First-principles data

1. ZrFeRhGa (space group F-43m), at 3 gigapascals: r2SCAN meta-GGA lowest zone-center optical phonon frequency (negative if imaginary) 196.4 cm-1
2. Ga3AlSb4 (space group Amm2), +2.4% strain applied along the [001] axis: HSE06 hybrid DFT lowest zone-center optical phonon frequency (negative if imaginary) 46.23 cm-1
3. Cu7Al (space group Fm-3m): DFT (PBEsol) lowest zone-center optical phonon frequency (negative if imaginary) 109.7 cm-1
4. PtSBr2 (space group P2_1/m), (100) biaxial strain, ε = +2%: rVV10 lowest zone-center optical phonon frequency (negative if imaginary) 37.64 cm-1
5. Co6Zn3Si2Ge (space group Cmmm), -1% biaxial strain in the (001) plane: DFT (PBEsol) lowest zone-center optical phonon frequency (negative if imaginary) 138.5 cm-1
6. ZrTi2AlIn2 (space group I4/mmm): DFT (PBEsol) lowest zone-center optical phonon frequency (negative if imaginary) 78.86 cm-1
7. Fe7Al2 (space group P-3m1), +2.4% biaxial strain in the (0001) plane: r2SCAN meta-GGA lowest zone-center optical phonon frequency (negative if imaginary) 99.16 cm-1
8. Ga (space group Cmcm): DFT (PBEsol) lowest zone-center optical phonon frequency (negative if imaginary) 53.70 cm-1
9. SrSnZnSb2 (space group Cmc2_1), lattice parameters set to BaSnZnSb2 values: r2SCAN meta-GGA lowest zone-center optical phonon frequency (negative if imaginary) 38.33 cm-1
10. rhombohedral BaTiO3 (space group R3m), -2.4% strain applied along the [1-100] axis: DFT (PBEsol) lowest zone-center optical phonon frequency (negative if imaginary) 154.7 cm-1, direction-averaged lattice contribution to the thermal conductivity at 300 K 6.842 W/m·K, in-plane (⊥ c) lattice thermal conductivity at 300 K 7.221 W/m·K, directionally averaged lattice thermal conductivity at 300 K without isotope scattering 6.873 W/m·K; vs measured: unstrained BaTiO3 (P4mm): thermal conductivity = 6.2 W/(m K) (300 K), thermal conductivity = 4.2 W/(m K) (single crystal, in the basal plane, 295 K, scanning thermal microscopy)
11. Sr2Hf3S8 (space group C2/m), at 6 gigapascals: r2SCAN meta-GGA lowest zone-center optical phonon frequency (negative if imaginary) 61.40 cm-1, orientationally averaged electronic relative permittivity εr,∞ 6.126, directionally averaged long-wavelength refractive index 2.475
12. MgMnC2O6 (space group R-3), (10-10) biaxial strain, ε = -1.5%: HSE06 hybrid DFT lowest zone-center optical phonon frequency (negative if imaginary) 176.3 cm-1